Calculated properties

Li5HF4 in R-3m, +4.5% biaxial strain in the (0001) plane, other dimensions held by DFT (PBEsol) => calculated band gap 4.92 eV
CaCoGe in P4/nmm, at 6 GPa by DFT (r2SCAN) => calculated band gap 0.00 eV
AgAuBa in C2/m by vdW-DF-C09 => calculated band gap 0.00 eV
Cr3Hf4C2N5 in R3m by DFT (r2SCAN) => calculated band gap 0.00 eV
CaB4O7 in Cmcm by DFT (r2SCAN) => calculated band gap 7.35 eV
AuNb2C in P63/mmc, +1% biaxial strain in the (11-20) plane by MS-B86bl => calculated band gap 0.00 eV
Ag2SiS3 in Cmc21 by DFT (PBEsol) => calculated band gap 1.13 eV
InCu2Li6 in Immm, on the lattice of Cu2Au6In by hybrid DFT (HSE06) => calculated band gap 0.00 eV
MnCo2Al3 in I4/mmm by DFT (PBEsol) => calculated band gap 0.00 eV
C9H5N in P-1, -1.5% biaxial strain in the (010) plane by r2SCAN+D3(BJ) => calculated band gap 3.06 eV
POF in P21 by QSGW => calculated band gap 7.91 eV
Zn3HgCdSe5 in Imm2, +3% biaxial strain in the (001) plane by HSE03 => calculated band gap 1.28 eV
Al2Sc3Lu3N in Fmm2 by HISS => calculated band gap 0.00 eV
AlIn2Sb3 in I4/mmm, -3% uniaxial strain along [110] by DFT (PBEsol) => calculated band gap 0.00 eV
Pt5PbP in P4/mmm, -1.2% biaxial strain in the (110) plane by r2SCAN+rVV10 => calculated band gap 0.00 eV
Sn2ZrS4Te2 in P-3m1, -2.25% uniaxial strain along [11-20] by hybrid DFT (HSE06) => calculated band gap 0.00 eV
C3H9ClSi in P21/m by DFT (LDA) => calculated band gap 5.49 eV
PbMn7 in Fm-3m by PBEsol+DMFT => calculated band gap 0.00 eV
CO2 in P42/mnm by r2SCAN+D4 => calculated band gap 7.19 eV
Hf4MnRh3 in P4/mmm by WC => calculated band gap 0.00 eV
WCa3O6 in Fm-3m, at 3 GPa by r2SCAN+rVV10 => calculated band gap 3.13 eV [measured: WCa3O6 (P21/c) at ambient pressure: band gap = 3.6 eV (powder, diffuse reflectance)]
Ga3InBSb5 in R3m by hybrid DFT (HSE06) => calculated band gap 0.00 eV
SmOF in P4/nmm by DFT (PBEsol) => calculated band gap 0.00 eV
Al3CoTi4 in Cm by SOGGA11 => calculated band gap 0.00 eV
Y5LaAs6 in C2/m, +2% biaxial strain in the (010) plane by BEEF-vdW => calculated band gap 0.00 eV
BaYCo4P4 in P4/mmm, at 3 GPa by hybrid DFT (HSE06) => calculated band gap 0.00 eV
CuAg3F8 in R-3m by rSCAN => calculated band gap 0.00 eV
SnCu2GeS6 in R3 by HSE06+D3(BJ) => calculated band gap 0.00 eV
InCu2AgNi2 in P-6m2 by AM05 => calculated band gap 0.00 eV
BiInSr2O2Te3 in Cm by DFT (r2SCAN) => calculated band gap 0.55 eV
Au2Ti in I4/mmm, +0.75% biaxial strain in the (110) plane by DFT (PBEsol) => calculated band gap 0.00 eV
In2Zn5S8 in I-4m2 by hybrid DFT (HSE06) => calculated band gap 2.65 eV [measured: In2Zn5S8 (hexagonal): band gap = 2.84 eV]